Calculated properties

MACE-MPA-0 (machine-learned potential) gives hexagonal close-packed tantalum a volume of 18.6 Å³ per atom. In experiments on Ta (P-421m), the volume is 18.44 Å³/atom (295 K, diffraction). M06-2X predicts that NaLiRaSnS4 [I-4] (at the lattice parameters of NaLiRaSnSe4) has a calculated smallest direct gap of 5.391 eV and a median energy of the optical transitions of 9.126 eV.